{"formula": "cubic MgTeSe", "sg": "P2₁3", "xc": "HSE06 hybrid DFT", "calculated band gap E_g [eV]": 2.1}
{"formula": "monoclinic Sb₃S₄Cl", "sg": "P2₁", "xc": "HSE06 hybrid DFT", "calculated band gap E_g [eV]": 1.8}
{"formula": "tetragonal AlInHgS₄", "sg": "I4̄", "xc": "HSE06 hybrid DFT", "calculated band gap E_g [eV]": 2.6}
{"formula": "CuHfTaSe5", "sg": "Cmc21", "xc": "HSE06 hybrid DFT", "calculated band gap E_g [eV]": 0.0}
{"formula": "trigonal MoMgBa₂N₄", "sg": "P3₁21", "xc": "HSE06 hybrid DFT", "calculated band gap E_g [eV]": 3.3}
{"formula": "orthorhombic Ba₃GeTe", "sg": "Pnma", "xc": "HSE06 hybrid DFT", "calculated band gap E_g [eV]": 0.0}
{"formula": "A15 IrTi₃", "xc": "r2SCAN meta-GGA", "calculated band gap E_g [eV]": 0.0, "measured": "band gap = 0 eV (A15, a metal, no gap)"}
{"formula": "CdGaAlTe4", "sg": "I-4", "xc": "HSE06 hybrid DFT", "calculated band gap E_g [eV]": 2.1}
{"formula": "monoclinic PdCa₂Br₆", "sg": "C2/m", "xc": "HSE06 hybrid DFT", "calculated band gap E_g [eV]": 1.9}
{"formula": "Pb2TeI2", "sg": "R-3m", "xc": "HSE06 hybrid DFT", "calculated band gap E_g [eV]": 2.0}
{"formula": "tetragonal MoHgO₄", "sg": "I4₁/a", "xc": "HSE06 hybrid DFT", "calculated band gap E_g [eV]": 3.0}
{"formula": "Ag2TiOF4", "sg": "Pnma", "xc": "HSE06 hybrid DFT", "calculated band gap E_g [eV]": 3.9}
{"formula": "tetragonal ZnAgKAs₄", "sg": "I4̄m2", "xc": "HSE06 hybrid DFT", "calculated band gap E_g [eV]": 0.0}
{"formula": "Fr2SnBi2", "sg": "Ibam", "xc": "HSE06 hybrid DFT", "calculated band gap E_g [eV]": 0.6}
{"formula": "alpha-PtO2", "sg": "P-3m1", "xc": "HSE06 hybrid DFT", "calculated band gap E_g [eV]": 3.0, "measured": "PtO2 (P-3m1): band gap = 1.3 eV (film, optical)"}
{"formula": "NiO2", "sg": "Pnnm", "xc": "HSE06 hybrid DFT", "calculated band gap E_g [eV]": 0.6}
{"formula": "orthorhombic TiZr₂Ca₃O₉", "sg": "Pnma", "xc": "r2SCAN meta-GGA", "calculated band gap E_g [eV]": 2.8}
{"formula": "rhombohedral AlBiCa₂O₆", "sg": "R3̄", "xc": "HSE06 hybrid DFT", "calculated band gap E_g [eV]": 3.3}
{"formula": "Li2SO4", "sg": "P63/m", "xc": "r2SCAN+rVV10", "calculated band gap E_g [eV]": 6.6}
{"formula": "monoclinic IrSbS", "sg": "P2₁/c", "xc": "HSE06 hybrid DFT", "calculated band gap E_g [eV]": 1.4}
{"formula": "orthorhombic TiO₅S", "sg": "P2₁2₁2₁", "xc": "HSE06 hybrid DFT", "calculated band gap E_g [eV]": 4.3}
{"formula": "monoclinic NaAsSe₂", "sg": "Cc", "xc": "r2SCAN+rVV10", "calculated band gap E_g [eV]": 1.3, "measured": "NaAsSe2 (Pc): band gap = 1.75 eV (powder, optical absorption edge)"}
{"formula": "orthorhombic BaGeTeS", "sg": "Pmn2₁", "xc": "HSE06 hybrid DFT", "calculated band gap E_g [eV]": 1.3}
{"formula": "monoclinic TlNaO", "sg": "P2₁/m", "xc": "DD-r2SCANH with spin-orbit coupling", "calculated band gap E_g [eV]": 2.2}
{"formula": "Cs3BN2", "sg": "C2/c", "xc": "HSE06 hybrid DFT", "calculated band gap E_g [eV]": 2.7}
{"formula": "rhombohedral TeO₃", "sg": "R3̄c", "xc": "HSE06 hybrid DFT", "calculated band gap E_g [eV]": 3.0, "measured": "band gap = 3.1 eV (reanalysis of a published diffuse reflectance spectrum)"}
{"formula": "monoclinic Ga₂ZnP₄", "sg": "P2₁/c", "xc": "r2SCAN meta-GGA", "calculated band gap E_g [eV]": 0.7}
{"formula": "monoclinic TiOF₂", "sg": "Cc", "xc": "HSE06 hybrid DFT", "calculated band gap E_g [eV]": 4.2, "measured": "TiOF2 (cubic, Pm-3m): band gap = 2.97 eV (powder, UV-Vis diffuse reflectance)"}
{"formula": "rhombohedral Cr₂S₃", "sg": "R3̄", "xc": "r2SCAN+rVV10", "calculated band gap E_g [eV]": 0.8, "measured": "band gap = 0.98 eV (powder, UV-Vis absorption)"}
{"formula": "Na2TaNbS4", "sg": "Pmma", "xc": "r2SCAN meta-GGA", "calculated band gap E_g [eV]": 0.8}
{"formula": "GaB2F7", "sg": "P1", "xc": "r2SCAN+D4", "calculated band gap E_g [eV]": 6.1}
{"formula": "monoclinic BeP₂O₄F₄", "sg": "C2", "xc": "HSE06 hybrid DFT", "calculated band gap E_g [eV]": 8.3}